First-principles data

HfMnBi (space group P4/nmm)
functional: r²SCAN
average volume per atom: 23.3 Å3/atom

Ta10As3Se2 (space group Cmme)
functional: r2SCAN+rVV10
average volume per atom: 18.1 Å3/atom

HfIr5Ga2 (space group I4/mmm)
functional: GGA-PBEsol
average volume per atom: 14.4 Å3/atom

La32Sn23 (space group I-4)
functional: r²SCAN
average volume per atom: 34.5 Å3/atom

VWMnFe3Al2 (space group R3m)
functional: r²SCAN
average volume per atom: 11.8 Å3/atom

SrGe7N10 (space group Pc)
functional: GGA-PBEsol
average volume per atom: 14.0 Å3/atom

Rh2PtGe3 (space group Pnma)
functional: r²SCAN
average volume per atom: 15.5 Å3/atom

PtCu2Be8Zn (space group P-4m2)
functional: r²SCAN
average volume per atom: 9.3 Å3/atom

CsSc3ReRuSn (space group I4/mmm)
functional: r²SCAN
average volume per atom: 25.9 Å3/atom

WMo3N4 (space group P6_3mc), no spin
functional: r²SCAN
average volume per atom: 10.1 Å3/atom

karrooite (MgTi2O5)
functional: r²SCAN
average volume per atom: 11.3 Å3/atom
observed: volume = 11.37 Å³/atom (diffraction)

inverse spinel NiGa2O4 (space group P4_122)
functional: r2SCAN+U
average volume per atom: 10.1 Å3/atom

Mo3CrSi8 (space group P4/mmm)
functional: r²SCAN
average volume per atom: 13.0 Å3/atom

Ni5AlSe (space group P4/mmm)
functional: r²SCAN
average volume per atom: 12.2 Å3/atom

Cu2HgSiSe3S (space group Cm)
functional: r2SCAN+rVV10
average volume per atom: 21.3 Å3/atom

BaRhPdInSn (space group P4/nmm)
functional: r²SCAN
average volume per atom: 24.1 Å3/atom